{"compound": "trigonal AgInAsCl", "space_group": "P3m1, trigonal", "system": "ε_biax = +2% in the (0001) plane, all other strains zero", "method": "LDA", "softest optical mode frequency at q = 0 (negative if unstable) [cm⁻¹]": 27.73}
{"compound": "cubic BaZrO3", "space_group": "Pm-3m, cubic", "system": "+2.4% [001] uniaxial strain, lateral dimensions fixed", "method": "PBE0@PBE", "computed electronic band gap [eV]": 5.64, "observed": "unstrained BaZrO3 (perovskite, Pm-3m): band gap 5.0 eV (powder, optical spectroscopy)"}